First-principles data

At the r2SCAN+D3(BJ) level, cubic dimercury diiodide (HgI) in Fm$\bar{3}$m shows a heat of formation of -0.27 eV atom⁻¹. In experiments on Hg2I2 (yellow, I4/mmm), the formation enthalpy is -121 kJ/mol.
According to PBE+U, cubic CdCo$_{5}$O$_{8}$ in F$\bar{4}$3m has a max. atomic spin moment m$_{s}$ of 2.670 μ_B.
At the PET-OMat-S+D3(BJ) (machine-learned potential) level, rhombohedral Bi$_{6}$PbS$_{10}$ in R$\bar{3}$m shows an atomic volume of 25.6 Å³/atom.
At the LDA level, cuprite red copper oxide (+2.4% biaxial strain parallel to (001)) shows a harmonic mean of the directional hole effective masses of 0.394 m₀, a strain energy of 1.835 meV/atom and an average in-plane stress (tensile positive) of 1.083 GPa. In the lab, unstrained Cu2O (Pn-3m) shows a hole mass of 0.58 m_e (cyclotron resonance).
According to PBEsol, tetragonal Li$_{2}$AuTi in P4/mmm has an atomic volume of 15.4 Å³/atom.
At the PBE+D3(BJ) level, Se in P3121 (-1.2% biaxial strain in the (0001) plane) shows an atomic volume of 23.8 Å³/atom. Measurements on unstrained Se (P3221) find a volume of 27.10 Å³/atom (diffraction).
At the r2SCAN level, TiNbMoSi6 in P2 (+2.25% biaxial strain in the (001) plane, other dimensions held) shows an average nearest-neighbour interatomic distance of 2.583 Å, a shortest Ti–neighbor distance in the first coordination shell of 2.612 Å and a maximum distance from Ti to its first-shell neighbors of 2.873 Å.
According to PBE+D3, orthorhombic AuHO in Aem2 (-2.4% (100) biaxial strain, out-of-plane dimension fixed) has a theoretical direct band gap of 0.273 eV.